Simulation summary

* BaSe₂S (P4̄2₁m): HSE computed band gap 1.92 eV
* Fe₅Be₂Si (I4/mcm): r²SCAN atomic volume 10.5 Å³/atom
* CsAgMoS4 (P2), (010) surface: r²SCAN+rVV10 surface energy 0.20 J/m2
* Ca₃HfO₅ (Pbca): r²SCAN atomic volume 13.5 Å³/atom
* paraguanajuatite (Bi₂Se₃): r²SCAN+rVV10 bulk modulus B 34 GPa [measured: bulk modulus = 53 GPa (rhombohedral tetradymite, 300 K, high-pressure powder XRD)]
* MnScVO₅ (C2/c): r²SCAN+U computed band gap 1.84 eV
* BaNdCo₂ (R3m): r²SCAN (remark: 4f moments left out) maximum local magnetic moment 1.65 μB, magnetic polarization J 0.00 T, Fermi-level spin polarization magnitude 0.00 %, lowest energy among non-FM spin configurations, referenced to FM -41 meV per magnetic atom
* Li₂FeF₄ (Cmmm): r²SCAN+U ρ 3.59 g/cc, E_hull (compound itself excluded from the hull) 109 meV per atom
* (0001)-oriented MoMnRh₆ surface (P6̄m2): r²SCAN+rVV10 surface energy 2.74 J/m2
* Cs₈CrAs₁₄O₄ (C2): r²SCAN+rVV10 bulk modulus B 12 GPa
* WFeSi₂ (P2₁): r²SCAN ρ 9.41 g/cc, E_hull (compound itself excluded from the hull) 139 meV per atom, cohesion energy 5.64 eV per atom, DOS(EF) 0.39 per eV per atom
* Cd2Zn5Fe2S10 (Pma2): r²SCAN+rVV10 magnetic moment 0.00 μB per atom
* ordered Ga₀.₆Al₀.₄N (Cmc2₁): r²SCAN formation energy per atom -1.04 eV per atom
* Fe₂P₃O₁₀Cl (Pmn2₁): r²SCAN formation energy per atom -2.05 eV per atom
* Cs₂TlNbSe₄ (P2₁2₁2₁): HSEsol computed band gap 2.85 eV
* MnAl3 (I4/mmm): r²SCAN magnetic moment 0.00 μB per atom
* La₅Cr₅O₁₄ (C2/c): r²SCAN+U shear modulus 86 GPa, E-modulus 221 GPa
* Sc₂O₃ (Cm): r²SCAN ρ 3.58 g/cc, cohesion energy 7.05 eV per atom [measured: Sc2O3 (Ia-3): density = 3.86 g/cm³ (calculated theoretical (pore-free) density), cohesive energy = 7.07 eV per atom (heats of formation)]
* V₉Fe₄B₂ (Cmmm), double counting: fixed, bands: r2scan, kelvin: 600: r²SCAN+DMFT at 600 K with a fixed double counting, paramagnetic paramagnetic DMFT band gap 0.0 eV, largest persistent on-site moment along one axis in the paramagnetic DMFT solution 0.58 μB, largest DMFT instantaneous local moment m_inst along the spin quantisation axis 1.88 μB
* (301)-oriented tetragonal V₅Si₃ surface: r²SCAN surface energy 2.73 J/m2
* WGa (I4/mmm): r²SCAN atomic volume 18.6 Å³/atom
* Hf3O5 (P-1): r²SCAN ρ 10.46 g/cc, E_hull (compound itself excluded from the hull) 69 meV per atom, DOS(EF) 0.00 per eV per atom
* Mo₅Re₃O₂₄ (P1): r²SCAN+U atomic volume 13.2 Å³/atom
* NaFeO₂ (P3₁21): HSE computed band gap 4.62 eV